With SCAN+rVV10, we obtain for a neutral Cu interstitial in Ga4Al3Sb7 (R3) (28-atom cell, from the pure elements) (remark: doubtful: it includes the strain energy of another functional's geometry) an E_form of 1.6 eV.
With DFT (PBEsol), we obtain for a V_Se^{×} center (next to 1 Bi and 2 In) in Bi2InSe4Cl (C2/m) (24-atom supercell, elemental reference states) an E_form of 2.1 eV.
With DFT (PBEsol), we obtain for Hf2WTiO8 (Immm) a cell volume per atom of 12 Å³ per atom.
Calculations on Al9NiPt5 (R3) with DFT (PBEsol) yield an aggregate compressional wave velocity VP of 5.434 km/s, an isotropic aggregate VS of 2.982 km/s and a Debye temperature (elastic) of 396.8 K.
With r²SCAN+rVV10, we obtain for PdNi5(10-10) surface (P-3m1) (film 11.0 angstroms in thickness) a workfunction of 4.7 eV.
With PET-OMAD-S (machine-learned potential), we obtain for MoPtPd (Imm2) a heat of formation of -0.3 eV/atom.
Calculations on alpha-PbCl2 with DFT (PBEsol) yield a cell volume per atom of 26 Å³ per atom. When it is measured, the volume is 25.91 Å³/atom (diffraction).
Calculations on a V_Hf^{×} center in HfTaW2Si2 (Fmm2) (supercell size: 36 atoms) with mBEEF yield a density of electronic states g(E) within roughly 0.4 eV on either side of the Fermi level of 0.646 states/eV per atom.
Calculations on MgWRh2 (P4/mmm) with r2SCAN meta-GGA yield a calculated Eg of 0.0 eV.
Calculations on Ni8Sb(0 0 1) surface (I4/mmm) (film 7.2 angstroms in thickness) with HSE06 hybrid DFT (remark: doubtful: the cells may be in different spin or electronic states, so their differences needn't come from the stated change) yield a workfunction of 4.5 eV.
With DFT (PBEsol), we obtain for Rh substituting for Cu in CuInTe2 (I-42d) (1 in 8) (remark: doubtful) an energy of substitution of 0.7 eV.
With DFT (PBEsol), we obtain for L12 Mn3Sb(1 1 1) surface (Pm-3m) (film 6.5 angstroms in thickness) a magnetic moment of 1.4 Bohr magnetons per atom.
Calculations on FeGaAl(1 0 0) surface (I4mm) (film 12.1 angstroms in thickness) with DFT (PBEsol) yield a largest single-site spin moment (m_max) of 2.323 μB.
Calculations on the (11-20) surface of NiAgAl3 (R3m) (7.1 Å film) with BEEF-vdW yield a calculated Eg of 0.0 eV.
Calculations on HgZn2S3 (Fdd2) with r2SCAN meta-GGA yield a heat of formation of -0.7 eV/atom.
With DFT (PBEsol), we obtain for the (100) surface of Mg2Cd3S3Se2 (Imm2) (6.2 Å film) a calculated minimum direct band gap of 1.663 eV.
With r2SCAN meta-GGA, we obtain for a Ge_Ga^{×} center (5-fold site) in Ba2Zn4Ga3Ge (C222) (supercell size: 30 atoms) a density of electronic states g(E) within roughly 0.4 eV on either side of the Fermi level of 0.386 states/eV per atom.
With r²SCAN+D3(BJ)+SOC, we obtain for a Sb_Cu center in Cu2ZnSiS4 (Pmn21) (1 out of 8) (remark: doubtful: it includes the strain energy of another functional's geometry) an energy of substitution of 3.5 eV.
With r2SCAN meta-GGA, we obtain for Ti5SeS3 (Cm) a heat of formation of -1.4 eV/atom.
With r2SCAN meta-GGA, we obtain for gamma-MoC a density of electronic states g(E) within roughly 0.4 eV on either side of the Fermi level of 0.209 states/eV per atom, a modulus of rigidity (Hill average) of 258.1 GPa, an aggregate Young's modulus Y (VRH) of 626.3 GPa, an elastic constant C11 of 655.5 GPa, an elastic constant C12 of 212.3 GPa and an elastic constant C13 of 165.4 GPa.
Calculations on Sc2Ni2Zn(0 1 0) surface (Immm) (film 10.2 angstroms in thickness) with HSE06 hybrid DFT yield a density of electronic states g(E) within roughly 0.2 eV on either side of the Fermi level of 0.541 states/eV per atom.
Calculations on a S_Se center (next to 3 Cd and 1 Mg) in MgCd6ZnSe8 (P-42m) (1 out of 16) with DD-r²SCANH yield a calculated largest gap near EF of 2.264 eV and a calculated E_gap (HOMO-LUMO) of 2.264 eV.
With r2SCAN meta-GGA, we obtain for La4Zn4Si3Ge (Imm2) a density of electronic states g(E) within roughly 0.4 eV on either side of the Fermi level of 0.558 states/eV per atom, a modulus of rigidity (Hill average) of 61.28 GPa, an aggregate Young's modulus Y (VRH) of 146.6 GPa, an energy of mixing ΔE_mix (reference states: LaZnSi and LaZnGe, both in space group P63/mmc) of -0.221 meV/atom, a VRH Poisson's ratio of 0.196 and an aggregate compressional wave velocity VP of 5.222 km/s.
With v2-sregTM, we obtain for V4Al5(0 0 1) surface (I4/mmm) (film 3.5 angstroms in thickness) a workfunction of 4.3 eV.
Calculations on Fe3PdPtNi2 (P-1) with MACE-MPA-0 (machine-learned potential) yield a modulus of rigidity (Hill average) of 66.63 GPa, an aggregate Young's modulus Y (VRH) of 177.6 GPa, a largest normal-mode wavenumber at the simulation cell's Brillouin-zone center of 240.2 cm-1, an energy of mixing ΔE_mix (reference states: Fe3Pt2Ni2 and Fe3Pd2Ni2, both in space group C2/m) of 0.018 meV/atom, a VRH Poisson's ratio of 0.333 and an aggregate compressional wave velocity VP of 4.979 km/s.
Calculations on AgIn (P21/m) with DFT-LDA yield a density of electronic states g(E) within roughly 0.2 eV on either side of the Fermi level of 0.297 states/eV per atom and a mean carrier speed at the Fermi energy of 10.88 10⁵ m/s.
Calculations on I substituting for Se in Y5SnSe4 (I4/m) (1 in 12) with OFR2 (remark: doubtful: it includes the strain energy of another functional's geometry) yield an energy of substitution of 2.2 eV.
Calculations on the (110) surface of NbMnRuIr (F-43m) (8.7 Å film) with DFT (PBEsol) yield a workfunction of 4.7 eV.
With r2SCAN meta-GGA, we obtain for a Zn_Sn center in Ba4CaAl5Sn (P-6m2) (1 out of 4) a lattice constant a of 5.980 Å, a cell parameter along the c axis of 10.92 Å, a ⟨dNN⟩ (dopant site, 5-fold coordination) of 3.463 Å and a relative change in volume per atom of -0.079 %.
With r2SCAN meta-GGA, we obtain for PtNiAuGa (P4mm) a density of electronic states g(E) within roughly 0.4 eV on either side of the Fermi level of 0.364 states/eV per atom.
Calculations on Cd4HgO5(1 0 0) surface (C2/m) (film 19.3 angstroms in thickness) with DFT (PBEsol) yield a workfunction of 4.8 eV.
With PET-OMAD-S (machine-learned potential), we obtain for ZnCd5S5Se (P2) a B0 of 61 GPa.